First-principles data

Within RPBE, a sheet of PdPtTeSeS2 (remark: doubtful) is found to have an ionisation energy of 4.7 eV. Experiment gives GeSb2Te4 (R-3m) a = 4.252, c = 41.13 Å (21-layer polytype, powder, X-ray diffraction). Within DFT-PBEsol, GeSb2Te4 (space group R-3m, No. 166) is found to have a cell parameter a of 4.246 Å and a c-axis lattice parameter of 38.78 Å.